{"formula": "Ba4MgZn3Ge4", "sg": "I-42m", "xc": "DFT (r2SCAN)", "mean atomic volume [A^3/atom]": 26.9}
{"formula": "Pb5Au2O8", "sg": "I4/mmm", "xc": "hybrid DFT (HSE06)", "computed minimum direct band gap [eV]": 0.631}
{"formula": "KIBr2", "sg": "R-3m", "xc": "SevenNet-l3i5 (machine-learned potential)", "stiffness matrix element C11 [GPa]": 6.58, "stiffness matrix element C12 [GPa]": 4.96, "stiffness matrix element C13 [GPa]": 7.66, "stiffness matrix element C33 [GPa]": 19.04, "stiffness matrix element C44 [GPa]": 0.24}
{"formula": "BeRu3Ti4", "sg": "Im-3m", "xc": "DFT (PBEsol)", "ΔH_f [eV/atom]": -0.58}
{"formula": "ZrGeO4", "sg": "I41/amd", "case": "(001) plane strained biaxially by +1%", "xc": "PET-MAD-S 1.6 (machine-learned potential)", "strain energy per atom [meV atom⁻¹]": 2.502, "mean in-plane stress σ_∥ (positive = tensile) [GPa]": 3.334}
{"formula": "SnGeO2", "sg": "P4mm", "xc": "rVV10", "computed minimum direct band gap [eV]": 2.057}
{"formula": "CdZn4Te5", "sg": "Imm2", "xc": "DFT (r2SCAN)", "lowest Γ-point phonon frequency excluding acoustic modes (imaginary reported as negative) [cm^-1]": 37.23, "average lattice thermal conductivity at room temperature [W/m·K]": 7.697, "lattice thermal conductivity (κ_xx + κ_yy + κ_zz)/3 at room temperature with one isotope per element [W/m·K]": 7.888}
{"formula": "MgYTeSe", "sg": "Cm", "xc": "DFT (PBEsol)", "mean atomic volume [A^3/atom]": 24.3}
{"formula": "HfTi2FeOs2Al6", "sg": "Imm2", "xc": "LAK", "remark": "doubtful", "average electron effective mass [m0]": 0.38}
{"formula": "half-Heusler MgCuSb", "sg": "F-43m", "xc": "r2SCAN+D4", "computed VBM–CBM gap [eV]": 0.00}
{"formula": "LiInAs", "sg": "P-3m1", "case": "on the lattice of LiInP", "xc": "HSE12", "computed minimum direct band gap [eV]": 1.378}
{"formula": "WMoN", "sg": "P4/nmm", "xc": "DFT (r2SCAN)", "electronic density of states near the Fermi level (within about 0.2 eV) [states/eV per atom]": 0.391, "intraband plasma frequency ω_p (isotropic average) [eV]": 6.668, "unscreened plasma energy in the basal plane [eV]": 7.831, "free-carrier plasma energy in the c direction [eV]": 3.276, "direction-averaged ρλ [10⁻¹⁶ Ω m²]": 8.282, "in-plane ρλ product [10⁻¹⁶ Ω m²]": 6.094}
{"formula": "KBiO2", "sg": "C2/c", "xc": "DFT (r2SCAN)", "remark": "without LO-TO splitting", "highest optical phonon frequency at Γ [cm^-1]": 538}
{"formula": "B3NP2", "sg": "Imm2", "case": "-3% uniaxial deformation along [010]", "xc": "GLLB-SC", "computed minimum direct band gap [eV]": 1.656}
{"formula": "Ti2HfZn", "sg": "I4/mmm", "case": "fixed Ti2NbZn cell", "xc": "r2SCAN+SOC", "electronic density of states near the Fermi level (within about 0.2 eV) [states/eV per atom]": 0.755, "average Fermi velocity [10⁵ m/s]": 2.340}
{"formula": "HgZnSTe", "sg": "I212121", "case": "+1.5% uniaxial deformation along [001]", "xc": "DFT (r2SCAN)", "d_max from S to its first coordination shell [Å]": 2.621, "average transverse strain [%]": -0.596}
{"formula": "TaV2Si6", "sg": "C222", "xc": "vdW-DF", "mean atomic volume [A^3/atom]": 14.0}
{"formula": "Hf2MoN3", "sg": "Immm", "xc": "PET-OMAD-S (machine-learned potential)", "remark": "without LO-TO splitting", "highest optical phonon frequency at Γ [cm^-1]": 563}
{"formula": "MgZnCuInS4", "sg": "I-4", "case": "+2.25% shear, axes [001] and [110]", "xc": "revPBE0", "computed VBM–CBM gap [eV]": 2.97}
{"formula": "rock-salt CsF", "sg": "Fm-3m", "case": "+0.8% uniaxial deformation along [001]", "xc": "DFT (LDA)", "mean atomic volume [A^3/atom]": 24.4, "expt.": "unstrained CsF (Fm-3m): volume 27.11 Å³/atom (diffraction)"}
{"formula": "In2Al3Sb4As", "sg": "R3m", "xc": "DFT (r2SCAN)", "crystal density [g/cm³]": 4.777, "nearest-neighbor distance averaged over all atoms [Å]": 2.652, "cell parameter a [Å]": 4.413, "lattice parameter c [Å]": 53.96, "mean Sb-site bond distance (CN = 4) [Å]": 2.720}
{"formula": "Ba4SbTe2Cl", "sg": "I4/mmm", "case": "fixed Sr4SbTe2Cl cell", "xc": "HSE12s+SOC", "computed minimum direct band gap [eV]": 0.431}
{"formula": "Y3Pd2Al", "sg": "P4/mmm", "xc": "hybrid DFT (HSE06)", "mean atomic volume [A^3/atom]": 22.4}
{"formula": "InSBr", "sg": "C2/m", "xc": "BEEF-vdW", "lowest Γ-point phonon frequency excluding acoustic modes (imaginary reported as negative) [cm^-1]": 30.27}